DFT results

| crystal | symmetry | system | measured | functional | volume [A^3/atom] |
|---|---|---|---|---|---|
| SrSi | Cmcm, #63 | - | volume 27.64 Å³/atom (diffraction) | PBEsol | 26.8 |
| ordered Mg0.2Zn0.8O | R3m, #160 | - | - | MACE-MPA-0+D3(BJ) (machine-learned potential) | 12.1 |
| RbO3Cl | P2_1/m, #11 | - | RbO3Cl (R3m): volume 17.51 Å³/atom (diffraction) | PBEsol | 19.3 |
| Ge6SSe2Te3 | C2 | - | - | PBE | 25.6 |
| LiFe6Ga4 | R-3m, #166 | (0001) biaxial strain, ε = -4.5% | - | MACE-MPA-0 (machine-learned potential) | 12.4 |
| Ti2IrPdSi4 | Pm, #6 | - | - | PBE | 14.7 |
| Sr | Im-3m, #229 | - | Sr (Fm-3m): volume 56.32 Å³/atom (diffraction) | SevenNet-l3i5 (machine-learned potential) | 51.6 |
| CdMnSe2 | Cm, #8 | (010) biaxial strain, ε = -1.6% | - | PET-OMat-S (machine-learned potential) | 27.4 |